Simulation summary

Calculations on RbFeGaF6 (space group P312) (+3.6% shear strain between [0001] and [1-100]) with HSE06 hybrid DFT yield a largest spin moment on one atom of 3.635 μB and a shear stress of 0.427 GPa.
Calculations on Fe2MgSr3O9 (space group P3m1) with TASK yield a largest spin moment on one atom of 2.747 μB.
With DFT (PBEsol), we obtain for NiPb2O3F (space group P4/nmm) a largest spin moment on one atom of 0.116 μB.
Calculations on MnMoCl5 (space group C2/c) with DFT (PBEsol) yield a largest spin moment on one atom of 4.082 μB.
Calculations on NiCr (space group Pm-3m) with r2SCAN meta-GGA yield a largest spin moment on one atom of 3.266 μB.
Calculations on vacancy-ordered double perovskite MoRb2Br6 with HSE06+SOC yield a largest spin moment on one atom of 1.736 μB and a largest orbital moment on one atom, in size of 0.683 μB.
Calculations on CeRbS2 (space group R-3m) (+6.75% [11-20]/[0001] shear strain) with r2SCAN+SOC yield a largest spin moment on one atom of 0.974 μB and a largest orbital moment on one atom, in size of 0.190 μB.
Calculations on NiB2SiO6 (space group R-3) with TPSS yield a largest spin moment on one atom of 1.668 μB.
With HSE06 hybrid DFT, we obtain for ReU3O12 (space group Im-3m) (+2.25% (110) biaxial strain, out-of-plane dimension fixed) a largest spin moment on one atom of 0.264 μB.
With rSCAN, we obtain for WMn3O6 (space group R-3) (-1.5% strain along [11-20], no Poisson relaxation) (remark: not the ground state) a largest spin moment on one atom of 4.475 μB. When unstrained WMn3O6 (Ni3TeO6-type, R3) is measured, the ordered moment is 4.4 μB (for Mn, 5 K, neutron powder diffraction).
Calculations on Mn2MgGeO6 (space group R3) with DFT (PBEsol) yield a largest spin moment on one atom of 4.103 μB.
With HSE03, we obtain for CrRaS2 (space group P4/nmm) (opposite spins on successive (100) layers) a largest spin moment on one atom of 3.496 μB.
Calculations on MoLi2K2O4 (space group C2/m) with DFT (PBEsol) yield a largest spin moment on one atom of 1.190 μB.
Calculations on Cr2MnSiSe6 (space group R3) (+2% (0001) biaxial strain, out-of-plane dimension fixed) with HSE06 hybrid DFT yield a largest spin moment on one atom of 4.573 μB, an energy relative to the unstrained cell of 9.228 meV/atom and a mean in-plane stress, positive in tension of 3.453 GPa.
Calculations on FeBi2TiO6 (space group R-3) with LDA+U yield a largest spin moment on one atom of 3.602 μB.
With HSE06 hybrid DFT, we obtain for CsYMnCl6 (space group P312) a largest spin moment on one atom of 4.585 μB.
Calculations on CrGaBr2F (space group P4/mmm) (spins alternating (100) planes) with r2SCAN meta-GGA yield a largest spin moment on one atom of 3.442 μB.
Calculations on NiCa2N2 (space group I4/mmm) (+1.2% [001]/[110] shear strain) with AM05 yield a largest spin moment on one atom of 0.935 μB.
Calculations on Ag4NiMgSi2S8 (space group Amm2) with HSE06 hybrid DFT yield a largest spin moment on one atom of 1.555 μB.
Calculations on barium vanadium sulfide (space group Pm-3m) (P = 4 GPa) with rev-vdW-DF2 (remark: doubtful) yield a largest spin moment on one atom of 0.241 μB.
With DFT-LDA, we obtain for ordered CeSeBr0.5Cl0.5 (space group P-4m2) a largest spin moment on one atom of 0.893 μB.
With SCAN, we obtain for MnHgMg2Te4 (space group P3m1) (remark: not the ground state) a largest spin moment on one atom of 4.351 μB.
With DFT (PBEsol), we obtain for MnNa2F4 (space group Fmmm) a largest spin moment on one atom of 4.364 μB.
Calculations on PbBi2FeO6 (space group R3) with HSE06 hybrid DFT yield a largest spin moment on one atom of 2.026 μB.